## CuRu2Ti(110) surface (space group No. 123), 6.5 Å film
DFT-r2SCAN results
WF: 4.77 eV

## CoFe2(010) surface (space group No. 69), 4.0 Å film
DFT-PBEsol results
WF: 4.90 eV

## Zr3Si (space group P42/n), (100) surface, 10.9 Å film
DFT-r2SCAN results
WF: 3.47 eV

## WTe2 (space group No. 31), 2D form, 1 layer
PBE+D3(BJ) results
WF: 4.34 eV
observed: WTe2 (Pmn21): work function = 4.9 eV ((001) face, laser ARPES)